Computed values

Calculations on Pt3Ni3Ge2Si (P-62m) with DFT (r2SCAN) yield a V/N of 13.2 Å^3/atom. With BEEF-vdW, we obtain for yttrium dialuminide (YAl2) (P63/mmc) a calculated band-gap energy of 0.00 eV. When YAl2 (Fd-3m) is measured, the band gap is 0 eV (a metal, no gap). With r2SCAN+D3(BJ), we obtain for RbCa2Cl5 (Immm) (at 4.5 GPa) (remark: without LO-TO splitting) a top zone-centre optical mode of 316 cm-1. Calculations on Ga3NAs2 (P3m1) with MS-PBEl yield a V/N of 19.2 Å^3/atom. With WC, we obtain for CaLaPd2As2 (P-3m1) a calculated band-gap energy of 0.00 eV. Calculations on MgCdS2 (R3m) ((0001) biaxial strain, ε = -0.75%) with PBEsol+D3(BJ) yield a strain energy per atom of 0.814 meV per atom and a mean biaxial stress (tension positive) of -0.752 GPa. Calculations on B5PAsSb3 (Imm2) (at 1 GPa) with HISS+SOC yield a calculated minimum direct band gap of 0.908 eV. Calculations on lanthanum indate (LaInO3) (P63/mmc) (uniaxially strained by -3% along [11-20]) with DFT (PBEsol) yield a strain energy per atom of 6.060 meV per atom and a uniaxial tensile stress (negative in compression) of -4.165 GPa. Calculations on delafossite silver aluminate (R-3m) ((10-10) biaxial strain, ε = +1.6%) with DFT (r2SCAN) yield a V/N of 11.3 Å^3/atom. Experimentally, unstrained AgAlO2 (P63/mmc) has a volume of 11.09 Å³/atom (diffraction). Calculations on NaGaAs (C2/m) with HSE12 yield a lowest optical-branch frequency at the BZ center (negative for an imaginary mode) of 85.08 cm-1. With DFT (PBEsol), we obtain for Sn5S2Se3 (I4/mmm) (on the lattice of Pb5S2Se3) a lowest optical-branch frequency at the BZ center (negative for an imaginary mode) of -86.96 cm-1. Calculations on Ta3W2Ru (P4/mmm) with SOGGA yield a density of states N(E) averaged over approximately E_F ± 0.2 eV of 0.530 states/eV per atom. Calculations on HfW2C3 (P-3m1) (on the lattice of HfNb2C3) with AM05 yield a calculated band-gap energy of 0.00 eV. Calculations on NaMgSbO4 (I-4) (at a pressure of 20 GPa) with r2SCAN+D3(BJ)-ATM+SOC yield a calculated minimum direct band gap of 2.446 eV. With r2SCAN-L, we obtain for AuGa (I41/amd) a V/N of 17.7 Å^3/atom. Experimentally, AuGa (Pnma) has a volume of 17.14 Å³/atom (diffraction). With PET-OMAD-S (machine-learned potential), we obtain for MoNi2Al (P4/mmm) a G_VRH of 88.97 GPa, an aggregate Young's modulus Y (VRH) of 233.0 GPa, a C11 of 306.2 GPa, a C12 of 144.1 GPa, a C13 of 170.1 GPa and a C33 of 256.7 GPa.